DFT results

formula  space group  case  method  calculated bandgap [eV]  lab value
orthorhombic Mg₃STe₂  Imm2  -  LAK  2.87  -
orthorhombic CrCoP(010) surface  Pnma  thickness t = 7.0 Å  r2SCAN  0.00  -
monoclinic AlB₄N₄P  Cm  -  TM  0.60  -
orthorhombic NbPt₂(100) surface  Immm  thickness t = 5.6 Å  HSE03+SOC  0.00  -
K2CaSn2S4  C2/m  (100) surface, 6.5 Å film  HSE06  2.29  -
tetragonal Co₄Zn  I4/m  -  HISS  0.00  -
orthorhombic BaCaO₂(010) surface  Pnma  thickness t = 3.7 Å  PBEsol  1.43  -
monoclinic Cd₈Te₃Se₄S  Cm  -  HSE06  1.33  -
trigonal In₂Te(0001) surface  P-3m1  thickness t = 5.5 Å  PBEsol  0.71  -
trigonal Ta₂Ti₂Cu₃  P3m1  -  WC  0.00  -
tetragonal CuAgAl₂Te₄  I-4  -  vdW-DF-cx  1.12  -
CaMgF₄  -  slab model of the (001) surface, film thickness ~8 Å, plane indexed on the ordered lattice, Cl replacing the outermost F atoms  PBEsol  5.07  -
TiFe2Al5  I4/mmm  (100) surface, 9.8 Å film  HSE06  0.00  -
Y₃Rh₂Au₃  -  slab model of the (10-10) surface, film thickness ~12 Å, plane indexed on the ordered lattice, Ru replacing the outermost Rh atoms  PBEsol  0.00  -
cubic TiVWMn(110) surface  F-43m  thickness t = 10.6 Å  HSE06  0.00  -
orthorhombic Ti₃Ni(001) surface  Cmcm  thickness t = 4.1 Å  HSE12s  0.00  -
rhombohedral InSnBr₃(10-10) surface  R-3  thickness t = 8.9 Å  PBEsol  2.26  -
tetragonal Ti₄Pd₄Au₃  I4/mmm  -  r²SCAN+SOC  0.00  -
tetragonal Cu₂CrS₄  I-42m  two-dimensional crystal, 3 monolayers  HSE06  1.19  -
rhombohedral TiMoC(11-20) surface  R3m  thickness t = 4.5 Å  HISS  0.00  -
monoclinic Al₂Ge₂O₇(010) surface  P2₁/c  thickness t = 9.6 Å  HSE06  4.80  -
monoclinic Ca₂V₂O₇ (calcium pyrovanadate)  C2/m  -  GW (G0W0 from PBE)  5.84  Ca2V2O7 (P-1): band gap = 2.67 eV (powder, UV-visible absorption edge)
hexagonal HfZr₂(10-10) surface  P6/mmm  thickness t = 17.1 Å  HISS  0.00  bulk HfZr2 (phase not stated): band gap = 0 eV (a metal, no gap)
monoclinic Mg₂IrZn₂(110) surface  C2/c  thickness t = 8.5 Å  HSE06  0.00  -
orthorhombic HgZn₂S₃(100) surface  Imm2  thickness t = 3.9 Å  PBEsol  2.11  -
orthorhombic Ca₂ScO₃(001) surface  Immm  thickness t = 19.7 Å  HSE06  0.00  -
Fe₂Co₃  -  slab model of the (0001) surface, roughly 8 Å in thickness, a {111} face of the cubic parent, outermost cobalt substituted with palladium  HSE06  0.00  -
tetragonal Ta₅Nb₄Pd(101) surface  P4/mmm  thickness t = 12.8 Å  HSE06  0.00  -
GaAlAsSb  R3m  (11-20) surface, 10.4 Å film  PBEsol  0.52  -
trigonal NbTi₂SiC₄(11-20) surface  P3m1  thickness t = 8.1 Å  rMS-RPBEl  0.00  -
cubic MgPdAuZn(110) surface  F-43m  thickness t = 8.8 Å  HSE06  0.00  -
CaRuCuSi2  I-4m2  -  LDA  0.00  -